Calculated properties

- C6F15P (R-3), at a pressure of 3 GPa: r2SCAN+D3(BJ) V/N 10.8 Å^3/atom; vs expt.: C6F15P (R-3) at ambient pressure: volume = 12.85 Å³/atom (100 K, diffraction)
- La4Pt2Pd2As3P (C2), biaxial ε∥ = -1%, (001) plane: MACE-MPA-0 (machine-learned potential) V/N 22.3 Å^3/atom
- C4H4Cl2HgN2 (C2/c): MACE-MPA-0+D3(BJ) (machine-learned potential) V/N 14.1 Å^3/atom
- SrGeS2 (P4/mmm): LAK V/N 25.2 Å^3/atom
- Y2Cu4Pb5 (I4/mmm): HSE V/N 22.9 Å^3/atom
- Ba2Pt4CuGe3 (P-4m2): PET-MAD-S 1.6 (machine-learned potential) V/N 20.5 Å^3/atom
- A15 V3Ge (Pm-3n), -1.5% uniaxial strain along [110]: r²SCAN V/N 13.2 Å^3/atom; vs expt.: unstrained V3Ge (Pm-3n): volume = 13.48 Å³/atom (diffraction)
- Na3Ag3As2 (R-3m): AM05 V/N 23.1 Å^3/atom
- Al2TaPO8 (Cmmm), at 6 GPa: GGA-PBEsol V/N 8.9 Å^3/atom
- MoCuAl2 (P4/mmm), biaxial ε∥ = +2.4%, (100) plane: OFR2 V/N 14.0 Å^3/atom
- pilsenite (Bi4Te3): HSE12s V/N 35.2 Å^3/atom; vs expt.: volume = 34.22 Å³/atom (diffraction)
- C7H5NO5 (P-1), -0.8% biaxial strain in the (100) plane: PET-OMat-S+D3(BJ) (machine-learned potential) V/N 9.7 Å^3/atom; vs expt.: unstrained C7H5NO5 (P-1): volume = 9.91 Å³/atom (120 K, diffraction)
- MgHgZn4Te6 (P3m1): LDA V/N 29.6 Å^3/atom
- C14H12O8S4 (P-1), at a pressure of 4.5 GPa: r2SCAN+D3(BJ) V/N 8.9 Å^3/atom; vs expt.: C14H12O8S4 (P-1) at ambient pressure: volume = 11.43 Å³/atom (100 K, diffraction)
- C5H6N2O5 (P-1), -1.2% biaxial strain in the (001) plane: rVV10 V/N 9.0 Å^3/atom; vs expt.: unstrained C5H6N2O5 (P-1): volume = 9.51 Å³/atom (298 K, diffraction)
- Sr2FeTaO6 (P4/mmm), +3% biaxial strain in the (001) plane: PET-OMat-S (machine-learned potential) V/N 13.6 Å^3/atom; vs expt.: unstrained Sr2FeTaO6 (P21/c): volume = 12.57 Å³/atom (diffraction)
- Zr2TiS4Se2 (P3m1): HSE06+D3 V/N 22.9 Å^3/atom
- CuPS3 (P42/mnm), at a pressure of 2 GPa: r²SCAN V/N 19.7 Å^3/atom
- RuPb2 (P4/mmm): GGA-PBEsol V/N 23.0 Å^3/atom
- Mg3Zn3S4Te2 (P3m1): HSE V/N 24.4 Å^3/atom
- LaClAt2 (R3m), biaxial ε∥ = +1%, (0001) plane: rev-vdW-DF2 V/N 39.4 Å^3/atom
- ZnSc4As4S (R3m), uniaxial [11-20] strain of -1.5%: MACE-MPA-0+D3(BJ) (machine-learned potential) V/N 26.6 Å^3/atom
- Pt3Fe2Co (Pmm2): GGA-PBEsol V/N 13.3 Å^3/atom
- alpha-CF4 (C2/c), at 0.5 GPa: LDA V/N 9.6 Å^3/atom; vs expt.: CF4 (C2/c) at ambient pressure: volume = 13.28 Å³/atom (diffraction)